Compound & Space group & System & Theory & Volume [Å3/atom] & experimental value \\
\hline
cubic BaMgHfTiO6 & F-43m & - & DFT (r2SCAN) & 12.9 & - \\
Pb2ZrNbO6 & P4mm & - & rVV10 & 14.6 & - \\
trigonal indium gallium nitride (InGaN2) & P3m1 & biaxially strained by +3% in the (11-20) plane & GFN1-xTB (tight binding) & 15.5 & - \\
wurtzite gallium monophosphide & P6_3mc & - & CHGNet 0.3.0 (machine-learned potential) & 20.8 & GaP (F-43m): volume = 20.24 Å³/atom (diffraction) \\
trigonal indium aluminum antimonide (InAlSb2) & P3m1 & biaxially strained by -0.5% in the (0001) plane & RPBE & 34.1 & - \\
InGaSeTe & P42/mcm & - & DFT-PBE & 28.9 & - \\
LaCeB6C6 & R3m & - & DFT-PBEsol & 9.6 & - \\
theta-CuGa2 & - & - & DFT-PBE & 16.0 & volume = 15.59 Å³/atom (diffraction) \\